* Cd5STe4 (R3m), +1.6% uniaxial strain along [1-100]: r2SCAN theoretical min. direct gap 0.691 eV
* ordered Sc0.25In0.25Al0.5N (No. 12), +1% equibiaxial strain in (001): TPSSh theoretical min. direct gap 2.834 eV
* c-trizirconium tetranitride, -1% equibiaxial strain in (001): r2SCAN theoretical min. direct gap 0.948 eV [measured: unstrained Zr3N4 (cubic Th3P4 type, I-43d): band gap = 1.6 eV (direct; spectroscopy combined with theory, soft X-ray spectroscopy)]
* Au2CdHfSe2Te2 (Fmm2): HSE06 theoretical min. direct gap 1.410 eV
* CdMgSe2 (Pmc21): LDA theoretical min. direct gap 1.485 eV
* ordered Cd0.5Hg0.5S (No. 122): HISS theoretical min. direct gap 1.643 eV
* MgO (magnesium monoxide) (No. 136), [110] axis strained uniaxially by -0.5%: DD-r2SCANH theoretical min. direct gap 7.022 eV [measured: unstrained MgO (rocksalt, Fm-3m): band gap = 7.67 eV (direct)]
* ReNCl4 (rhenium nitride tetrachloride) (No. 79), P = 4 GPa: HSE06 theoretical min. direct gap 1.906 eV
* ordered In0.2Al0.8Sb (No. 119): r2SCAN+D3(BJ)-ATM theoretical min. direct gap 1.346 eV
* GaN (gallium mononitride), +3% equibiaxial strain in (11-20): HSE06 theoretical min. direct gap 2.636 eV [measured: unstrained GaN (P63mc): band gap = 3.4 eV (bulk)]
* ordered PtS0.75Se1.25 (No. 156), (0001)-plane biaxial strain: +3%, cell clamped out of plane: rMGGAC theoretical min. direct gap 0.830 eV
* AsBrS (No. 2), P = 6 GPa: DD-r2SCANH theoretical min. direct gap 1.677 eV
* VF5 (vanadium(V) fluoride) (No. 85), P = 1.5 GPa: Hartree-Fock theoretical min. direct gap 15.53 eV
* ordered Cd0.25Zn0.75Se (No. 160): evGW0@r2SCAN theoretical min. direct gap 2.100 eV [measured: Cd0.25Zn0.75Se (alloy, F-43m): band gap = 2.46 eV (film, 15 K, photoluminescence)]
* NaHSe (sodium hydroselenide) (No. 166): SCAN0 theoretical min. direct gap 4.718 eV
* AlGaMg3O6 (No. 160): HSE06 theoretical min. direct gap 4.842 eV
* Bi2KMg4Sb (No. 123), [001] axis strained uniaxially by +2.4%: HSE06 theoretical min. direct gap 1.355 eV, total energy per atom referenced to zero strain 1.771 meV/atom, uniaxial stress σ (positive in tension) 0.731 GPa
* RbSbTe2 (No. 166): LDA theoretical min. direct gap 1.113 eV
* PbO (I4/m), +3.6% shear strain between [100] and [001]: mBJ theoretical min. direct gap 2.284 eV [measured: unstrained PbO (P4/nmm): smallest direct gap = 2.84 eV (300 K, optical absorption)]
* SnCl3 (C2/m), at 6 GPa: HSEsol (remark: doubtful: the cells may differ in a second way, such as a distortion that only some of them made, so their differences needn't come from the stated change) theoretical min. direct gap 2.685 eV
* CNNaO (No. 160), P = 7.5 GPa: r2SCAN theoretical min. direct gap 5.404 eV
* HfSSe (No. 156), P = 8 GPa: evGW0@r2SCAN theoretical min. direct gap 1.856 eV
* Al3B2As5 (Imm2), on the lattice of Ga3B2As5: HSEsol theoretical min. direct gap 1.378 eV
* BaCuSe3Y (No. 11): HSE06 theoretical min. direct gap 1.459 eV
* CdBe2S2Se (Imm2): HSE06 theoretical min. direct gap 2.647 eV
* GeSiC2 (R3m), at 5 GPa: r2SCAN50 theoretical min. direct gap 5.431 eV
* SrO (strontium monoxide) (No. 194), P63/mmc before relaxation: HSE06 theoretical min. direct gap 3.931 eV [measured: SrO (Fm-3m): smallest direct gap = 5.79 eV (at X, at an unstated temperature, by optical measurements, on a single crystal)]
* BrFSn (No. 12), P = 2 GPa: DD-PBE0 theoretical min. direct gap 3.105 eV
* Ta2O5 (ditantalum pentoxide) (No. 59), -1% equibiaxial strain in (001): HSE06 theoretical min. direct gap 4.645 eV [measured: unstrained Ta2O5 (Amm2): band gap = 4.0 eV (powder, diffuse reflectance)]
* In3AlP4 (R3m), on the lattice of In3AlAs4: HSE06 theoretical min. direct gap 1.171 eV [measured: In3AlP4 (alloy, P63mc): band gap = 2.05 eV (nanostructure, 300 K, cathodoluminescence)]
* KLiTe (No. 129): HSE06 theoretical min. direct gap 3.288 eV
* ordered SrBr0.75Cl1.25 (No. 6), applied [100]–[010] shear of +3.6%: r2SCAN theoretical min. direct gap 5.599 eV